Computed values

monoclinic Ta₂TiVC₄ [No. 10], +2% biaxial strain in the (010) plane by DFT (PBEsol) -> lattice constant a 5.396 Å, lattice constant b 3.044 Å, lattice constant c 5.439 Å, density 10.04 g/cm³, mean distance to the nearest neighbour 2.168 Å, shortest distance from Ta to its first shell of neighbours 2.197 Å
rhombohedral InGa₂AlO₆ [No. 146], +1.5% uniaxial strain along [0001] by HSE06@PBE -> calculated smallest direct gap 4.349 eV
monoclinic HfTiNb₂N₄ [No. 10], +1% uniaxial strain along [001] by DFT (PBEsol) -> volume 10 Å³/atom
rhombohedral Mn₃SnN [No. 166], +1% biaxial strain in the (0001) plane by DFT (PBE) -> density of states within about 0.4 eV of the Fermi level 0.665 states/eV per atom, largest spin moment on one atom 2.707 μB, energy relative to the unstrained cell 1.766 meV/atom, mean in-plane stress, positive in tension 2.444 GPa [expt.: unstrained Mn3SnN (T1 tetragonal (c/a > 1)): ordered moment 3.5 μB (for Mn, Mn(III) site, approximate, preliminary data, neutron diffraction)]
CdZn2Se3 [P3m1] by DFT (r2SCAN) -> volume 25 Å³/atom
CLYC (caesium lithium yttrium chloride) by DFT (PBE) (remark: without LO-TO splitting) -> highest zone-center phonon 267 cm-1
orthorhombic Mg₃B₂O₆ [No. 58] by DFT (PBE) -> lattice constant a 4.537 Å, lattice constant b 5.448 Å, lattice constant c 8.496 Å, density 3.013 g/cm³, mean distance to the nearest neighbour 1.579 Å [expt.: a = 4.497, b = 5.398, c = 8.416 Å (diffraction, on the paper's own axes), density 3.06 g/cm³ (kotoite, calculated from X-ray cell)]
orthorhombic CSi₇ [No. 25] by DFT (PBE) (remark: without LO-TO splitting) -> highest zone-center phonon 682 cm-1
orthorhombic MgAg₂ [No. 63], at 8 GPa by WC (remark: doubtful: this method may have relaxed the cell to another structure than the given one) -> density of states within about 0.2 eV of the Fermi level 0.278 states/eV per atom
tetragonal Fe₂Co₃Ag₃ [No. 99] by DFT (PBEsol) -> volume 13 Å³/atom
Al2Mo [Fm-3m], on the lattice of Al2Cu by PET-OMat-S (machine-learned potential) -> lowest optical phonon at the zone centre (negative if imaginary) 319.7 cm⁻¹
monoclinic SrCaCd₄As₄ [No. 12] by PET-OMAD-S (machine-learned potential) -> lowest optical phonon at the zone centre (negative if imaginary) 44.82 cm⁻¹
trigonal Nd₂Se₃ (dineodymium triselenide) [No. 164] by DFT (PBEsol) -> density of states within about 0.2 eV of the Fermi level 3.453 states/eV per atom, spin polarisation near the Fermi level 99.99 %, largest spin moment on one atom 2.953 μB
cubic CsK₃Cl₄ [No. 221], -0.8% biaxial strain in the (001) plane by CHGNet 0.3.0 (machine-learned potential) -> lowest optical phonon at the zone centre (negative if imaginary) 26.23 cm⁻¹
trigonal ScGaN₂ [No. 156] by DFT-LDA -> lowest optical phonon at the zone centre (negative if imaginary) 147.1 cm⁻¹
trigonal TaSi₅C₄Ge₂ [No. 156] by DFT (PBEsol) -> density of states within about 0.4 eV of the Fermi level 0.291 states/eV per atom